When Pt2P (space group Fm-3m) is calculated with DFT (PBE), the magnetic moment per atom is 0.00 μB/atom. We ran r2SCAN meta-GGA on tetragonal Cu2Si2Y (space group P4/nmm) and found that its magnetic moment per atom is 0.00 μB/atom. We ran r2SCAN+D4 on triclinic Cl3I3Nb2Te2 (space group P-1) and found that its formation energy per atom is -0.91 eV/atom. We ran r2SCAN meta-GGA on hexagonal LiP3Rh6Si (space group P-6m2) and found that its volume is 13.6 Å^3/atom. When cubic quadruple perovskite CaMn7O12 is calculated with r2SCAN meta-GGA, the formation energy per atom is -2.23 eV/atom. When orthorhombic La4N4OSr (space group Immm) is calculated with HSE06 hybrid DFT, the calculated min. direct gap is 1.55 eV, the crystallographic density Dx is 6.47 g cm⁻³ and the energy relative to competing phases is 18 meV per atom. We ran r2SCAN meta-GGA on trigonal Cr5KN4O2 (space group P-3m1) and found that its crystallographic density Dx is 5.42 g cm⁻³, its energy relative to competing phases is 13 meV per atom and its E_coh is 4.87 eV/atom. When tetragonal BaRaTe4 (space group I422) is calculated with r2SCAN+rVV10, the formation energy per atom is -1.39 eV/atom. We ran r2SCAN meta-GGA on tetragonal Bi2FNa2Yb2 (space group I4/mmm) and found that its magnetic moment per atom is 0.00 μB/atom. We ran r2SCAN meta-GGA on L21 Fe2GaTa and found that its K0 is 160 GPa. When Rb2HgO2 (space group I4/mmm) is calculated with r2SCAN+rVV10, the volume is 23.6 Å^3/atom. Experiment gives Rb2HgO2 (I4/mmm) a volume of 24.20 Å³/atom (diffraction). When tetragonal Ba2CoN2 (space group I4/mmm) is calculated with DFT (PBE), the magnetic moment per atom is 0.00 μB/atom. We ran r2SCAN+rVV10 on orthorhombic CsCu3S4Ti (space group C222_1) and found that its volume is 20.4 Å^3/atom. We ran r2SCANh on ZnB2Se4 (space group I-4) and found that its volume is 18.6 Å^3/atom. When orthorhombic O4SrTi2 (space group Cmcm) is calculated with r2SCAN meta-GGA, the magnetic moment per atom is 0.00 μB/atom. When trigonal Ba2RhSe6Ta (space group P-3m1) is calculated with r2SCAN+rVV10, the calculated VBM–CBM gap is 0.52 eV. When orthorhombic Hg2Li2O3 (space group Cmcm) is calculated with r2SCAN meta-GGA, the magnetic moment per atom is 0.00 μB/atom. When orthorhombic Ag2AuCl4 (space group Cmmm) is calculated with r2SCAN+rVV10, the volume is 22.6 Å^3/atom. We ran r2SCAN+U+rVV10 on monoclinic Cl6GaW (space group P2_1/m) and found that its volume is 27.8 Å^3/atom. We ran HSE06 hybrid DFT on cubic AlCsO4Ti (space group F-43m) and found that its volume is 19.6 Å^3/atom. When LiAuF4 (space group C2/c) is calculated with HSE06 hybrid DFT, the magnetic moment per atom is 0.00 μB/atom. We ran DFT (PBE) on hexagonal Pt2Sn3 (space group P6_3/mmc) and found that its crystallographic density Dx is 11.10 g cm⁻³, its energy relative to competing phases is -3 meV per atom, its E_coh is 4.61 eV/atom and its density of states at the Fermi level is 0.35 per eV per atom. We ran r2SCAN meta-GGA on tetragonal Be5Co4V (space group P4/mmm) and found that its crystallographic density Dx is 6.15 g cm⁻³, its E_coh is 4.42 eV/atom and its density of states at the Fermi level is 0.68 per eV per atom. We ran DFT (PBE) on tetragonal Cu4Ir5Ni (space group P4/n) and found that its volume is 13.2 Å^3/atom. We ran DFT (PBE) on tetragonal GeIrLaPtSn (space group P4/nmm) and found that its magnetic moment per atom is 0.00 μB/atom. We ran a test of r2SCAN's magnetic order (no splitting calculated) on Cu3O4 (space group Pnnm) and found that its average altermagnetic spin splitting (HSE06) is 0.000 eV. When rhombohedral B3Ta (space group R-3m) is calculated with DFT (PBE), the calculated VBM–CBM gap is 0.00 eV. We ran DFT (PBE) on CuZn2AlS4 (space group I-4) and found that its crystallographic density Dx is 3.73 g cm⁻³, its energy relative to competing phases is 3 meV per atom and its E_coh is 3.49 eV/atom. When hexagonal barium titanium selenide (space group P6_3mc) is calculated with HSEsol, the magnetic moment per atom is 0.00 μB/atom. We ran PBEsol+DMFT at 600 K on VO (space group Pbcm) (double counting: following, kelvin: 600) and found that its DMFT magnetic-ion character of the band-edge states (lesser of the two edge values, 0 if there is no gap or a broad band defines it) is 92 %. When 4H-barium germanate is calculated with r2SCAN meta-GGA, the crystallographic density Dx is 6.70 g cm⁻³, the energy relative to competing phases is 109 meV per atom and the E_coh is 5.28 eV/atom. When BaGeO3 (hexagonal) is measured, the density is 4.73 g/cm³. We ran r2SCAN meta-GGA on CdTcO3 (space group Pnma) and found that its μ_0M of the weak FM component is 10.8 mT.